Simulation summary

CoFe in P4/nmm; r2SCAN meta-GGA; net moment 2.36 μB/atom; vs experiment: Fe0.5Co0.5 (Pm-3m): saturation moment per atom 2.42 μB (magnetization)
VCl2F2 in P2/c; r2SCAN+rVV10; net moment 0.20 μB/atom
Cs2CrS2F4 in C2/m; r2SCAN+rVV10; net moment 0.00 μB/atom
Co2BaF6 in Fm-3m; r2SCAN+U; largest atomic moment 2.62 μB; magnetisation 0.00 T; lead of parallel spins over the best other order -54 meV per magnetic atom
Al8Pt7 in R-3; a learned potential, which relaxed it where DFT didn't; volume, as a learned potential alone relaxes it 15.65 Å³ per atom; formation energy, as a learned potential alone relaxes it -0.908 eV per atom; energy above rivals, as a learned potential alone relaxes it 145 meV per atom
tetragonal AgCsCl2; HSE06 hybrid DFT; net moment 0.00 μB/atom
Al2AsTe in P63/mmc; r2SCAN meta-GGA; energy of formation -0.51 eV/atom
cesium magnesium iodide (CsMgI3) in Pm-3m; r2SCAN meta-GGA; volume 40.5 Å³/atom
silicon arsenide (SiAs) in P63/mmc; HSE06 hybrid DFT; calculated band gap 1.28 eV; vs experiment: SiAs (C2/m): band gap 1.45 eV (powder, diffuse reflectance)
Mn2Li3Sb3O12 in P1; r2SCAN+U; energy of formation -1.93 eV/atom
NiLiF3 in R-3; r2SCAN+U; energy of formation -2.64 eV/atom
WTlCl6 in P42/mmc; r2SCAN+U+rVV10 (remark: the magnetic order is undecided); largest atomic moment 0.63 μB; magnetisation 0.05 T; lead of parallel spins over the best other order 0.0 meV per magnetic atom
germylsodium (NaGeH3) in R3m; r2SCAN meta-GGA; bulk modulus 11 GPa
Hg3BiSe4Br in P63mc, start: r²SCAN; G₀W₀@r2SCAN; least direct gap by G0W0 from r2SCAN 2.18 eV; excess of the least direct gap over the band gap by G0W0 from r2SCAN 0.16 eV
MgK2H4 in I4/mmm; HSE06 hybrid DFT; calculated least direct gap 4.91 eV; density 1.61 g/cm³; energy above competing phases -6 meV/atom
Lu2MnPt2 in Immm; r2SCAN meta-GGA; density 13.26 g/cm³; energy above competing phases 41 meV/atom; cohesive energy 5.71 eV/atom; states at Fermi level 0.51 per eV per atom
Co2Ge3S8 in I-4; a study of an altermagnet's splitting in HSE06 (with r2SCAN's k-mesh correction); mean altermagnetic splitting in HSE06 0.096 eV
delafossite AgCoO2 in R-3m; r2SCAN meta-GGA; calculated band gap 1.07 eV
ThCu2As2 in P-3m1; r2SCAN meta-GGA; net moment 0.00 μB/atom
BiBaK in P-62m; r2SCAN+rVV10; energy of formation -0.88 eV/atom
IrNiBa2O6 in Fm-3m; r2SCAN meta-GGA (remark: the magnetic order is undecided); largest atomic moment 1.71 μB; magnetisation 0.00 T; lead of parallel spins over the best other order -1 meV per magnetic atom
Zr3N2S2Cl2 in P-3m1; r2SCAN+rVV10; net moment 0.00 μB/atom
Ni4MnSc in F-43m; r2SCAN meta-GGA; largest atomic moment 4.04 μB; magnetisation 0.85 T; size of the spin polarisation at Fermi level 73 %; lead of parallel spins over the best other order 95 meV per magnetic atom
Al2CuCsS4 in Pma2; HSE06 hybrid DFT; calculated band gap 3.49 eV
Mn2YNa3O6 in P-1; r2SCAN+U+rVV10; largest atomic moment 3.33 μB; magnetisation 0.00 T; lead of parallel spins over the best other order -29 meV per magnetic atom
AgY3Se5 in Cm; HSEsol; calculated band gap 1.86 eV
GaOBr in Pca21; r2SCAN+rVV10; net moment 0.00 μB/atom
copper thiochromite (CuCr2S4) in P21/m; DFT (PBE); volume 16.5 Å³/atom; vs experiment: CuCr2S4 (Fd-3m): volume 16.88 Å³/atom (diffraction)
boron phosphate (BPO4) in P1; r2SCAN meta-GGA; volume 10.4 Å³/atom; vs experiment: BPO4 (P3121): volume 9.48 Å³/atom (diffraction)
Sr2MgN2 in I4/mmm; r2SCAN meta-GGA; density 3.75 g/cm³; cohesive energy 3.61 eV/atom; states at Fermi level 0.02 per eV per atom
Ir2VLi in Fm-3m; r2SCAN meta-GGA; net moment 0.00 μB/atom
Fe3Co3O8 in C2/m; r2SCAN meta-GGA; net moment 0.07 μB/atom